{"compound": "Na2SnCl4", "space_group": "Cmmm", "system": "keeping the Na2SnBr4 lattice", "method": "SCAN+rVV10", "remark": "doubtful", "effective mass of electrons [mₑ]": 0.76}
{"compound": "LiFe2B2", "space_group": "I4/mmm", "method": "r2SCAN meta-GGA", "formation energy [eV atom⁻¹]": 0.0}
{"compound": "Cu8SnGe", "space_group": "P422", "system": "-0.5% uniaxial strain along [110]", "method": "mBEEF", "D(E) averaged from about 0.2 eV below to about 0.2 eV above EF [states/eV per atom]": 0.248}
{"compound": "Ba4SSe3", "space_group": "Cmmm", "method": "HSE06 hybrid DFT", "formation energy [eV atom⁻¹]": -2.3}
{"compound": "Hf2NbSn", "space_group": "Cmcm", "method": "PET-OMat-S (machine-learned potential)", "average volume per atom [A^3/atom]": 21}
{"compound": "Sr6LiMgIn4", "space_group": "C2/m", "system": "-1% [100] uniaxial strain", "method": "HSE06 hybrid DFT", "calculated Eg [eV]": 0.0}
{"compound": "carbon dioxide", "space_group": "Pnma", "method": "r2SCAN meta-GGA", "calculated lowest direct bandgap [eV]": 7.324}
{"compound": "SrAuIn", "space_group": "Pnma", "system": "+2.25% biaxial strain in the (001) plane", "method": "WC", "calculated Eg [eV]": 0.0}
{"compound": "TaRu2", "space_group": "P6422", "system": "under 6 GPa", "method": "TPSS", "D(E) averaged from about 0.2 eV below to about 0.2 eV above EF [states/eV per atom]": 1.181}
{"compound": "InB3P3As", "space_group": "Cm", "system": "biaxially strained by +0.5% in the (001) plane", "method": "r2SCAN meta-GGA", "unit-cell parameter a [Å]": 13.06, "b-axis lattice constant [Å]": 3.459, "c [Å]": 6.126, "density [g/cc]": 4.218, "avg. NN distance rNN [Å]": 2.076, "minimum first-shell coordination distance d_min of In [Å]": 2.375}
{"compound": "Y3NiLiCuAl3", "space_group": "P-62c", "system": "biaxially strained by +2.4% in the (0001) plane", "method": "r2SCAN meta-GGA", "perpendicular strain ε⊥ along the (0001) normal [%]": -3.623}
{"compound": "ruthenium(VIII) oxide", "space_group": "C2/c", "method": "DD-r²SCANH", "calculated Eg [eV]": 4.7}
{"compound": "rubidium lead triiodide", "space_group": "R-3c", "method": "r²SCAN+SOC", "effective mass of electrons [mₑ]": 0.18}
{"compound": "Sr2YBiO2Te3", "space_group": "Cm", "method": "HSE06 hybrid DFT", "calculated Eg [eV]": 2.4}
{"compound": "InGa2TeSe2", "space_group": "P3m1", "method": "PET-OMAD-S+D3(BJ) (machine-learned potential)", "formation energy [eV atom⁻¹]": -0.4}
{"compound": "A15 Nb3In", "system": "biaxially strained by +1% in the (001) plane", "method": "MS0", "calculated Eg [eV]": 0.0, "expt.": "unstrained Nb3In (Pm-3n): band gap = 0 eV (a metal, no gap)"}